Compound & Symmetry & System & Method & Remark & Result & experiment \\
\hline
monoclinic Bi9Lu5Ba12O42 & C2/m & - & r2SCANh & - & volume 15.7 Å3/atom & - \\
fluorite-type LaH2 & Fm-3m & - & r²SCAN & - & H2 release energy 2.21 eV per molecule; first-stage gravimetric H2 release capacity 1.43 % & - \\
YAl3S6 & P4/ncc & - & r2SCAN+rVV10 & - & formation energy per atom -1.50 eV/atom & - \\
tetragonal Ga2Ir4CoMn2Zr & P4/mmm & - & r²SCAN & - & formation energy per atom -0.52 eV/atom & - \\
monoclinic In2S3 & Cc & - & r2SCAN+rVV10 & - & density 4.18 g cm⁻³; atomization energy per atom 3.61 eV/atom & In2S3 (I41/amd): density 4.63 g/cm³, cohesive energy 3.45 eV per atom (heats of formation) \\
t-ZrO2 & - & non-spin-polarized & r2SCAN+rVV10 & - & volume 11.2 Å3/atom & ZrO2 (P42/nmc): volume 11.16 Å³/atom (diffraction) \\
rhombohedral AlTi2Ho & R-3m & - & r²SCAN & 4f moments left out & magnetization M 0.00 μB per atom & - \\
orthorhombic Mo2GaFeMg2O8 & Pmma & - & r2SCAN+U & - & volume 11.1 Å3/atom & - \\
(212) tetragonal Au2CrV4Nb surface & P-4m2 & - & r²SCAN & - & surface formation energy 2.32 J/m² & - \\
Cu3VO5 & P4/nmm & - & r2SCAN+U & - & magnetization M 0.03 μB per atom & - \\
NiGe6 & P-3m1 & - & r²SCAN & - & formation energy per atom -0.03 eV/atom & - \\
tetragonal CaBaGeTe4 & I-4 & - & r2SCAN+rVV10 & - & volume 36.2 Å3/atom & - \\
CoFe2GeTe2 & R3m & (0001) surface & r²SCAN & - & surface formation energy 0.06 J/m² & - \\
monoclinic WMn2O7 & P21/c & - & r2SCAN+U+rVV10 & - & volume 10.1 Å3/atom & - \\
γ-AgI & - & - & r2SCAN+rVV10 & - & density 5.63 g cm⁻³; formation energy with respect to competing phases 22 meV per atom; atomization energy per atom 2.56 eV/atom & density 5.683 g/cm³ (miersite (α), 303 K); AgI (phase not stated): cohesive energy 109 kcal/mol \\
triclinic Bi3Ag & P-1 & - & r2SCAN+rVV10 & - & formation energy per atom 0.03 eV/atom & - \\
(22-1) monoclinic Mo2ZrO8 surface & C2/c & - & r²SCAN & perhaps lowered by a distortion & surface formation energy 0.64 J/m² & - \\
monoclinic BiAlMnSc2 & P21/m & - & r2SCAN+rVV10 & - & formation energy per atom -0.43 eV/atom & - \\
rhombohedral VTe & R-3m & - & r2SCAN+rVV10 & - & volume 22.8 Å3/atom & VTe (P63/mmc): volume 20.61 Å³/atom (diffraction) \\
monoclinic W4Na2O13 & C2/m & non-spin-polarized & r²SCAN & - & formation energy per atom -2.24 eV/atom & W4Na2O13 (P-1): formation enthalpy -4157.6 kJ/mol (298 K) \\
trigonal Nb3GaN6 & P-3m1 & - & r²SCAN & the magnetic order is undecided & site magnetic moment (max.) 0.08 μB; saturation magnetization 0.02 T; magnitude of the spin polarization at the Fermi level 62 % & - \\
SrW5Ge3 & P-1 & - & r²SCAN & - & density 11.66 g cm⁻³; formation energy with respect to competing phases 95 meV per atom; atomization energy per atom 6.02 eV/atom; electronic density of states at the Fermi level N(EF) 0.37 per eV per atom & - \\
monoclinic Sc2NiO5 & C2/c & - & r2SCAN+U & - & density 4.68 g cm⁻³; formation energy with respect to competing phases 149 meV per atom & - \\
hexagonal NaK2Sb & P63/mmc & - & HSEsol & - & magnetization M 0.00 μB per atom & - \\
Li2Mn5Al3 & R-3m & - & r²SCAN & - & formation energy per atom -0.14 eV/atom & - \\
MnSiO4 & I41md & - & HSE & - & theoretical lowest direct bandgap 2.84 eV; density 4.83 g cm⁻³; formation energy with respect to competing phases 104 meV per atom & - \\
orthorhombic WIn2N4 & Cmcm & - & r²SCAN & - & formation energy per atom -0.16 eV/atom & - \\
(001) tetragonal V4N5 surface & I4/m & - & r²SCAN & - & surface formation energy 1.00 J/m² & - \\
orthorhombic AlNiBaSi2 & Pnma & - & r²SCAN & - & magnetization M 0.00 μB per atom & - \\
tetragonal Th2BaP2Se2 & I-4 & - & r2SCAN+rVV10 & - & incompressibility 74 GPa & - \\
tetragonal Fe6BaK2O11 & P4bm & - & r2SCAN+U & - & formation energy per atom -1.89 eV/atom & - \\
rhombohedral InAuO2 & R-3m & - & r²SCAN & - & magnetization M 0.00 μB per atom & - \\